Calculations on C5Si7 in P3m1 (P = 3 GPa) with GFN1-xTB (tight binding) yield a cell volume per atom of 12.6 Å³ per atom.
With r2SCAN meta-GGA, we obtain for Ti2AlC MAX phase a DOS within ~0.2 eV of EF of 0.321 states/eV per atom.
Calculations on PbGe3S4 in Pm with GW (G0W0 from PBEsol) yield a theoretical electronic band gap of 1.01 eV.
With DFT (PBE), we obtain for TaMoIr3Co3 intermetallic in Pm a magnetic moment of 0.10 μ_B/atom.
Calculations on LaAu intermetallic in Cmcm (-0.5% isotropic strain within the (001) plane) with DFT (PBEsol) yield a cell volume per atom of 26.5 Å³ per atom.
Calculations on β-silicon carbide (-0.75% strain applied along the [110] axis) with DFT (PBEsol) yield a hole effective mass mh* harmonically averaged over directions of 0.494 m0, a total energy per atom referenced to zero strain of 0.894 meV atom⁻¹ and a uniaxial tensile stress (negative in compression) of -3.499 GPa. Measurements on unstrained SiC (3C, F-43m) find a hole mass of 0.45 m_e.
With HSE06@PBE, we obtain for α-PbO in P4/nmm a theoretical Eg^dir of 3.237 eV. In the lab, PbO (P4/nmm) shows a smallest direct gap of 2.84 eV (300 K, optical absorption).
Calculations on Ca3AsBr3 in Pm-3m (lattice parameters set to Ca3AsCl3 values) with DFT-LDA yield a bulk elastic modulus of 60 GPa.
Calculations on the hafnium zirconium titanium oxide HfZr2TiO8 in Cm (+0.75% isotropic strain within the (010) plane) with DFT (PBEsol) yield a total energy per atom referenced to zero strain of 1.368 meV atom⁻¹ and an average of the two in-plane principal stresses (tension taken as positive) of 2.369 GPa.
With r2SCAN meta-GGA, we obtain for Pb2Cd2SeTe3 in Pmmm a ρ_calc of 7.573 g/cm3, an average distance from each atom to its closest neighbor of 3.061 Å, a lattice parameter a of 4.373 Å, a cell parameter along the b axis of 6.296 Å, a length of lattice vector c of 8.770 Å and a mean distance between the cadmium site and the 6 closest atoms of 3.114 Å.
With DFT (PBEsol), we obtain for SnPI in Cm (strained +2.25% in shear between [010] and [001]) an average distance from each atom to its closest neighbor of 2.694 Å, a shortest Sn–neighbor distance in the first coordination shell of 2.524 Å and a maximum first-shell bond length around tin of 2.618 Å.
Calculations on Pb2STe in C2/m with r2SCAN meta-GGA (remark: doubtful) yield an average electron effective mass of 0.15 m0.
With DFT (PBEsol), we obtain for Rh2O3(II)-type indium oxide a bulk elastic modulus of 174 GPa. In experiments on In2O3 (cubic, Ia-3), the bulk modulus is 194.24 GPa.
Calculations on the cadmium zinc oxide CdZn3O4 in Cm (P = 12 GPa) with MACE-MPA-0 (machine-learned potential) yield a cell volume per atom of 12.3 Å³ per atom.
Calculations on Cd4Mg2SeS5 in P3m1 with MACE-MPA-0+D3(BJ) (machine-learned potential) yield a cell volume per atom of 24.8 Å³ per atom.
With PBE+D3(BJ), we obtain for WMoS2Se2 in P-3m1 (-1% uniaxial strain along [1-100]) a cell volume per atom of 18.4 Å³ per atom.
With PET-OMAD-S (machine-learned potential), we obtain for SnPbSSe in R3m a ΔHf of -0.49 eV per atom.
With DFT (PBEsol), we obtain for the silver bismuth oxide Ag3BiO3 in R3c a cell volume per atom of 16.2 Å³ per atom. In experiments on Ag3BiO3 (I41), the volume is 15.83 Å³/atom (diffraction).
With DFT (PBEsol), we obtain for Zn6WTeN8 in Pm (+1.2% strain applied along the [001] axis) a total energy per atom referenced to zero strain of 0.955 meV atom⁻¹ and a uniaxial tensile stress (negative in compression) of 2.183 GPa.
With DFT (PBEsol), we obtain for layered perovskite strontium orthotitanate a cell volume per atom of 13.4 Å³ per atom. In the lab, it shows a volume of 13.58 Å³/atom (diffraction).
Calculations on AuSbSSe in R3m with MACE-MPA-0 (machine-learned potential) yield a lowest optical-branch frequency at the BZ center (negative for an imaginary mode) of 26.75 cm^-1.
With HSE06@PBE, we obtain for the gallium indium nitride Ga5InN6 in P3m1 (under biaxial strain of +1% in the (0001) plane, other dimensions fixed) a theoretical electronic band gap of 1.90 eV.
With AM05, we obtain for Cu4SbAs in P4mm (-2% strain applied along the [100] axis) a DOS within ~0.2 eV of EF of 0.308 states/eV per atom.
Calculations on the indium gallium aluminum oxide InGaAl2O6 in P-3m1 with DFT (PBEsol) yield a ΔHf of -2.42 eV per atom.